First-principles data

At the DFT-PBE level, the (11-20) face of BiNaTe2 in R-3m, no. 166 (6.8 Å slab) shows an EA of 4.07 eV.
According to DFT-PBE, InBiSb2Te6 in Imm2, no. 44 has an a of 4.478 Å, a cell parameter along the b axis of 6.349 Å and a lattice parameter c of 23.13 Å.
At the DFT-PBEsol level, C incorporated on the Ge sublattice (site 4 of 4) in Ge2Si5 in Imm2, no. 44 (1 out of 8) shows a ΔE_sub of 1.24 eV.
At the DFT-PBEsol level, Nb2CSn MAX phase shows an average DOS within approximately ±0.4 eV of the Fermi level of 0.492 states/eV per atom.
At the DFT-HSE06 level, the (010) surface of SiO2 in Pna21 (10.6 Å film) shows an ionisation energy of 9.23 eV. In the lab, SiO2 (amorphous) shows an ionisation energy of 9.4 eV.
According to DFT (LDA), an ultrathin sheet of ReNbW2S8 has an alloy formation energy referenced to the corresponding WReS4 and WNbS4 sheets of -133.5 meV/atom.
According to r²SCANh, the (100) surface of Pb3STe2 in I4/mmm (6.7 Å film) has a computed energy gap of 0.00 eV.
According to DFT-r2SCAN, a (0001) thin film of CuAg2 (thickness ≈ 13 Å, indexed as {111} in the underlying cubic cell) (remark: doubtful: the k-mesh, or the interpolation on it, may be too coarse) has a work function of 4.32 eV.
According to PBE+rVV10L, ordered CuIn0.5Al1.5 in Fmm2, no. 42 (remark: doubtful: it includes the strain energy of another functional's geometry) has a formation energy per atom of -0.06 eV/atom.
At the DFT-PBE level, a neutral Si interstitial in pyrite-type SiAs2 in Pa-3 (24-atom cell, As-rich) shows a defect formation enthalpy ΔH_f of 1.87 eV.
At the PBEsol0 level, AlSc2YN4 in P2/m, no. 10 (remark: doubtful: it includes the strain energy of another functional's geometry) shows an excess enthalpy over a mechanical mixture of Cmmm YSc3N4 and Cmmm YAl3N4 of 82.65 meV/atom.
According to DFT-PBEsol, the (110) face of gallium arsenide (GaAs) (16.1 Å slab) has an ionisation energy of 4.92 eV. Measurements on it find an ionisation energy of 5.56 eV ((110) face).
According to PBE+D3(BJ), SnSeS in P1, no. 1 has a direction-averaged hole mass m_h (harmonic mean) of 0.648 m0.
According to DFT-PBE, Nb substituting for Ti in C54 TiSi2 in Fddd (1 in 12) has an average DOS within approximately ±0.4 eV of the Fermi level of 0.345 states/eV per atom.
According to DFT-r2SCAN, the (010) face of MoPt2-type Pt2V (3.8 Å slab) has an average DOS within approximately ±0.2 eV of the Fermi level of 1.678 states/eV per atom.
According to DFT-r2SCAN, the (100) surface of GeSi2C2Sn in I-4m2 (5.3 Å film) (remark: doubtful: it includes the strain energy of another functional's geometry) has a surface energy of 1.55 J m⁻².